Calculated properties

Within HSE06+D3, LiMnPO4 in Pnma, #62 (remark: D3 may have made this false) is found to have a calculated band gap of 5.41 eV. When HgCl (I4/mmm) is measured, the volume is 27.35 Å³/atom (diffraction). Within PET-MAD (a learned potential that was trained on r2SCAN), at its own relaxed structure and not DFT's, calomel (HgCl) is found to have a cell volume per atom of 28.3 Å³/atom. Ta4AlC3 MAX phase was studied in PBE0, where its E_form equals -0.64 eV per atom. Within r²SCAN, corundum-type Mg4Ta2O9 in P-3c1, #165 is found to have an atomization energy per atom of 6.31 eV per atom. Experiment gives KEuGeS4 (P21) a volume of 25.33 Å³/atom (167 K, diffraction). KEuGeS4 in P21, #4 was studied in PBE, where its cell volume per atom equals 27.3 Å³/atom. Within r2SCAN+rVV10, skutterudite CeRu4P12 is found to have a spin magnetic moment of Ce of 0.67 μ_B. As measured, Ce2O3 (P-3m1) has a formation enthalpy of -435 kcal/mol (298 K, combustion calorimetry). Within r2SCAN+D4, Ce2O3 in P-3m1 is found to have an E_form of -3.67 eV per atom. Within r2SCAN+D3, CaMg2Bi2 in P-3m1 is found to have an E_form of -0.71 eV per atom. When SmAlO3 (Pnma) is measured, the formation enthalpy is -1790 kJ/mol (perovskite, 298 K). SmAlO3 in Pnma, #62 was studied in r2SCAN+rVV10, where its E_form equals -3.69 eV per atom. TlAgSe2 in P-31m, #162 was studied in SCAN, where its magnetic moment equals 0.00 μB/atom. La4Cu6MnS10 in P-1, #2 (geometry optimized with r2SCAN) was studied in PBE0, where its calculated band gap equals 3.19 eV. Experiment gives LaGaO3 (Pnma) a band gap of 4.4 eV. Within r2SCANh, orthorhombic LaGaO3 (geometry optimized with r2SCAN) is found to have a calculated smallest direct band-gap energy Eg,dir of 5.40 eV. Rb2CuCl4 in Cmce was studied in LDA (remark: in its own antiferromagnetic order), where its magnetic moment equals 0.00 μB/atom. Experiment gives HfZn2 (Fd-3m) a volume of 16.34 Å³/atom (diffraction). Within HSE06+D3, C15 HfZn2 in Fd-3m is found to have a cell volume per atom of 15.7 Å³/atom. In experiments on AuSe (C2/m), a = 8.355, b = 3.663, c = 6.262 Å (X-ray diffraction, on the paper's own axes). Within vdW-DF2, AuSe in C2/m, #12 is found to have a lattice constant a of 8.927 Å, a b of 3.854 Å, a unit cell dimension c of 6.784 Å and an angle β between lattice vectors a and c of 104.19 degrees. PdSe in P42/mbc, #135 was studied in optB88-vdW, where its calculated smallest direct band-gap energy Eg,dir equals 0.30 eV.